r2SCAN+DMFT at 600 K with a fixed double counting predicts that ordered HfNbMn3Ga0.5Al0.5 (#156) (double counting: fixed, bands: r2scan, kelvin: 600) has a proportion of states on the magnetic ions at the poorer edge of the DMFT band gap, defined as 0 if the gap is absent or set by a broad band of 0.00 %. r2SCAN+U gives double perovskite NiMnIn2O6 a max. atomic moment of 2.74 μB, a volume magnetization μ0M of 0.56 T and an energy gain of the FM state over the most stable alternative spin configuration of 9 meV per magnetic atom. In experiments on it, the ordered moment is 3 μB (for Mn, 1.5 K, neutron powder diffraction). r2SCAN predicts that K3MnGa2O6(OH)4 (#5) has a ΔHf of -1.59 eV/atom. r2SCAN gives Fe3Ga5O12 (#4) a max. atomic moment of 3.76 μB, a volume magnetization μ0M of 0.00 T and an energy gain of the FM state over the most stable alternative spin configuration of -166 meV per magnetic atom. r2SCAN+U fit to orders, Monte Carlo predicts that Ac2NiMnO6 (#148) has a Curie temperature TC by total-energy mapping of 333 K. r2SCAN predicts that the (111) surface of B2 CoAl (Pm-3m) has a work function φ of 4.43 eV. HSE06+D3 predicts that Ba4ZnScRuMoO12 (#59) has an average volume per atom of 13.0 Å^3/atom. HSE06 predicts that Sr3La2Sb4 (#92) has a calculated Eg (direct) of 1.12 eV and a ρ of 5.43 g cm⁻³. r2SCAN+rVV10 gives PtSn3O5 (#15) an average volume per atom of 13.3 Å^3/atom. r2SCAN+rVV10 gives SbSiTe4 (#194) a ΔHf of 0.08 eV/atom. r2SCAN+rVV10 predicts that CuPt3CrS5 (#2) has a ΔHf of -0.59 eV/atom. r2SCAN predicts that Lu4Y8Fe4GaPb (#71) has a max. atomic moment of 2.17 μB, a volume magnetization μ0M of 0.00 T, an absolute DOS spin polarization at EF of 0.00 % and an energy gain of the FM state over the most stable alternative spin configuration of -5.1 meV per magnetic atom. r2SCAN+rVV10 gives chalcopyrite ZnGeAs2 a bulk modulus B of 73 GPa. r2SCAN predicts that TiPd3Si3 (#15) has a ρ of 7.33 g cm⁻³, an energy above the lowest-energy combination of other phases of 77 meV atom⁻¹, a cohesive energy Ec of 5.02 eV/atom and a DOS(EF) of 0.40 per eV per atom. r2SCAN+rVV10 gives MnZn2Ga2P4 (#113) a net magnetization of 0.00 Bohr magnetons per atom. r2SCAN gives Ba6AuScHf2Ge2O18 (#139) a net magnetization of 0.00 Bohr magnetons per atom.